rhombohedral Sb by SCAN => elastic constant C33 56.7 GPa, elastic constant C44 39.7 GPa, elastic constant C66 44.5 GPa [experiment: C33 45 GPa (single crystal, 295 K), C44 39.5 GPa (α-As type), C66 34.2 GPa (single crystal, 298 K)]
Ba3 Mg1 O9 Ta2 in P-3m1 by SCAN => a-axis length 5.766 Å, unit-cell parameter c 7.083 Å [experiment: a = 5.774, c = 7.095 Å (hexagonal perovskite, ceramic, 298 K)]
Ba2 Cu4 O8 Y1 in Cmmm by revTPSS, Reuss's bound, as under hydrostatic pressure => bulk modulus 120 GPa [experiment: bulk modulus 120 GPa (adiabatic)]
A15 Mo3Al in Pm-3n by r2SCAN0 => E_form -0.27 eV per atom
cubic SrTiO3 in Pm-3m by PBE0 (remark: the highest of several) => νLO(Γ) 786 1/cm
A15 V3Sn in Pm-3n by LDA => a-axis length 4.852 Å [experiment: a = 4.958 Å (diffraction)]
V6O13 in C2/m by vdW-DF-cx => a-axis length 11.827 Å, b 3.669 Å, unit-cell parameter c 10.075 Å, lattice parameter β 100.71 deg [experiment: a = 11.922, b = 3.68, c = 10.138 Å (on the paper's own axes)]
NaCl-type YSb by r²SCAN => bulk modulus 64 GPa [experiment: bulk modulus 66 GPa (NaCl type)]
MgCr2O4 in Cmcm by vdW-DF3-opt2 => E_form -2.33 eV per atom [experiment: MgCr2O4 (Fd-3m): formation enthalpy -426.3 kcal/mol, or -2.641 eV/atom (298 K)]
Ga3 Ge2 O10 Pr3 S3 in P-62c by revTPSS => E_form -2.14 eV per atom
Ga4 Se7 Sn1 in Pc by PBE+D3 (remark: D3 may have made this false) => a-axis length 7.605 Å, b 6.666 Å, unit-cell parameter c 13.040 Å, lattice parameter β 106.72 deg [experiment: a = 7.577, b = 6.666, c = 13.023 Å (293 K, X-ray diffraction, on the paper's own axes)]
tetragonal KHF2 by vdW-DF-cx (remark: without LO-TO splitting) => highest optical phonon frequency at Γ 1504 1/cm [experiment: highest zone-centre phonon 1450 cm⁻¹ (infrared absorption between 90 and 293 K)]
Cu1 F1 in F-43m by r²SCAN => a-axis length 4.779 Å
Fe1 K1 O2 in Pbca by r2SCAN+U => computed Eg (direct) 3.64 eV
Cs1 O12 Se2 Ta3 in P-3m1, r2SCAN-optimized structure by B3LYP => computed bandgap energy 4.51 eV
As1 Nb2 Rb3 Se11 in Cc by rVV10 => average volume per atom 29.8 Å^3/atom [experiment: volume 29.12 Å³/atom (diffraction)]
Ba2 In1 Sb1 Se5 in Cmc21 by PBEsol => average volume per atom 29.2 Å^3/atom [experiment: volume 29.56 Å³/atom (153 K, diffraction)]
clathrate-I Ba4Au3Ge20 by PBE+D3 => E_form -0.35 eV per atom
wurtzite-stannite Cu2CdGeS4 in Pmn21 by B3LYP => computed bandgap energy 1.76 eV [experiment: band gap 2.05 eV (orthorhombic wurtzite-like, quoted from earlier experiment)]
B1 RbCl by rev-vdW-DF2 => E_form -2.12 eV per atom [experiment: formation enthalpy -430.5 kJ/mol (298 K, thermochemical table)]
α-NaVO3 in C2/c by LDA => average volume per atom 13.1 Å^3/atom [experiment: NaVO3 (Cc): volume 13.74 Å³/atom (diffraction)]
tetragonal SrMoO4 by r2SCAN+rVV10 => E_form -2.81 eV per atom [experiment: formation enthalpy -1549 kJ/mol, or -2.676 eV/atom (298 K, Kubaschewski's thermochemical tables)]
CrB-type ScSi in Cmcm by LDA => E_form -0.93 eV per atom
ε-FeSi in P213 by revPBE (remark: without LO-TO splitting) => highest optical phonon frequency at Γ 458 1/cm [experiment: highest zone-centre phonon 454 cm⁻¹ (cubic B20, single crystal, 4 K, far-infrared reflectivity)]
LaFe4Sb12 in Im-3 by optB88-vdW => average volume per atom 22.9 Å^3/atom
Pb5Ge3O11 in P3 by LDA => E_form -1.64 eV per atom
tetragonal EuVO4 in I41/amd by r2SCANh => magnetic moment 1.00 Bohr magnetons per atom
Au2 Zr1 in I4/mmm by r2SCAN0 => E_form -0.66 eV per atom
brownmillerite Ca2Fe2O5 by vdW-DF-cx => elastic constant C33 200 GPa, elastic constant C44 59.9 GPa, elastic constant C66 57.3 GPa
Heusler Pd2ZrAl in Fm-3m by HSEsol => average volume per atom 16.1 Å^3/atom
B3 K1 O9 Zn4 in P2/c by MS2 => average volume per atom 12.7 Å^3/atom [experiment: volume 12.70 Å³/atom (diffraction)]
lorándite TlAsS2 by r2SCAN-L => a-axis length 6.228 Å, b 11.513 Å, unit-cell parameter c 12.603 Å, lattice parameter β 104.75 deg